Simulation summary

compound, symmetry, system, method, mean atomic volume [Å³ per atom], measured
Ba-Ni-Au compound Ba₄NiAu, C2/m, -, DFT-PBEsol, 43.5, -
strontium zirconate, Pnma, "(100) biaxial strain, ε = +3%", DFT-r2SCAN, 14.4, unstrained SrZrO3 (Pnma): volume 13.79 Å³/atom (diffraction)
SrPbZn2O2S2, P3m1, -, r²SCAN+rVV10, 19.1, -
pyrite-type palladium diselenide, -, uniaxially strained by +1% along [010], LDA+SOC, 18.9, unstrained PdSe2 (Pbca): volume 21.20 Å³/atom (diffraction)
GeHgS2, P3m1, -, PET-OMat-S (machine-learned potential), 26.3, -
cesium lithium cadmium selenide (CsLiCdSe₂), Cm, -, DFT-r2SCAN, 29.1, -
Al2SeS, Cm, -, HSE06+D3, 25.5, -
indium bismuth telluride (InBiTe₂), C2/c, -, MACE-MPA-0 (machine-learned potential), 35.2, -
Nb-W compound NbW, P4/mmm, -, vdW-DF3-opt2, 16.7, -
Be₂Si₂NAs₃, C2, -, DFT-HSE06, 15.5, -
AlCoNi2C, P4/mmm, -, PET-OMat-S (machine-learned potential), 10.6, -
vanadium nickel silicide (VNiSi), Pnma, -, AM05, 11.8, -
lanthanum indium oxide (LaIn₂O₄), Cmcm, -, SevenNet-0 (machine-learned potential), 14.8, -
Sc2B3N5, I-4m2, -, SCAN+rVV10, 8.7, -
C₆H₁₁NO₅, P1, under 2 GPa pressure, rVV10, 7.5, "C6H11NO5 (P1) at ambient pressure: volume 8.15 Å³/atom (150 K, diffraction)"
sodium chromium selenide (NaCrSe₂), P3̄m1, -, WC, 20.4, "NaCrSe2 (R-3m): volume 20.50 Å³/atom (300 K, diffraction)"
La2PdAs2, P63/mmc, +1% biaxial strain in the (0001) plane, PET-OMAD-S (machine-learned potential), 24.6, -
Sn₂MoS₂Se₄, P3m1, -, r²SCAN+rVV10, 23.5, -
Co-Ag-Al compound Co₂Ag₃Al₂, C2/m, "(001) biaxial strain, ε = -2.4%", MACE-MPA-0 (machine-learned potential), 14.6, -
barium silver arsenide (BaAg₂As₂), I4/mmm, -, DFT-PBEsol, 22.6, "volume 23.02 Å³/atom (295 K, diffraction)"
C₂Cl₄N₃P, Cmcm, -, PET-OMat-S+D3(BJ) (machine-learned potential), 19.5, -
CdZnSSe, P6₃mc, "(101̄0) biaxial strain, ε = +1%", DFT-HSE06, 24.5, -
cesium copper hafnium selenide (Cs₂Cu₂HfSe₄), C222, -, PET-OMat-S (machine-learned potential), 29.4, -
Cs₂NiTeO₆, P3̄m1, under 4 GPa pressure, DFT-HSE06, 16.7, -
tantalum niobium nickel silicide (TaNbNi₂Si₂), Pmn2₁, under 12 GPa pressure, HISS, 12.5, -
In₂STe₂, C2/m, -, rev-vdW-DF2, 35.3, -
Ge₃Si₃C₂, Pmm2, uniaxially strained by -2.4% along [001], DFT-PBEsol, 15.6, -
chromium diantimonide, Pnn2, uniaxially strained by +2% along [100], DFT-PBEsol, 22.1, unstrained CrSb2 (Pnnm): volume 22.59 Å³/atom (diffraction)
manganese rhodium cobalt silicide (MnRhCoSi), F4̄3m, -, DFT-r2SCAN, 12.2, -
famatinite-type Cu₃SbSe₄, -, uniaxially strained by +2% along [001], DFT-r2SCAN, 22.7, unstrained Cu3SbSe4 (I-42m): volume 22.59 Å³/atom (diffraction)
AuGe₄P₂, C2/m, -, SG4, 19.0, -
C4F6, R-3m, at 4.5 GPa, rVV10, 10.9, -